- PtAl (P4/nmm, no. 129): PBEsol ρph(300 K) in the ab plane 7.567 uOhm cm, phonon resistivity ρph parallel to c at room temperature 6.480 uOhm cm, electron-phonon coupling strength λ 0.341, electronic mean free path ℓ at room temperature 16.89 nm; vs measured: PtAl (cubic chiral B20 (FeSi type), P213): resistivity 51 μΩ cm (single crystal, 300 K, electrical transport)